First-principles data

According to DFT-LDA, Ar in Pm-3n (at 1.5 GPa) has a mean atomic volume of 27 Å^3/atom. According to PET-MAD-S 1.6 (machine-learned potential), gallium nitride has a mean atomic volume of 11 Å^3/atom. In the lab, it shows a volume of 11.52 Å³/atom (diffraction). At the GGA-PBEsol level, Cs4Cu4Te3Se in Cm shows a mean atomic volume of 39 Å^3/atom. At the HSE level, Ag2Ga2SeTe3 in C2 shows a mean atomic volume of 29 Å^3/atom. At the GFN1-xTB (tight binding) level, wurtzite silicon carbide (uniaxial strain ε = -0.8% along [1-100]) shows a mean atomic volume of 11 Å^3/atom. In experiments on unstrained SiC (P63mc), the volume is 10.34 Å³/atom (diffraction). At the HSE level, Sr2BiTaO6 in Fm-3m shows a mean atomic volume of 15 Å^3/atom. According to BEEF-vdW, ZrRuRhGa in F-43m has a mean atomic volume of 16 Å^3/atom. At the TM level, Cu3Ag in I4/mmm shows a mean atomic volume of 13 Å^3/atom.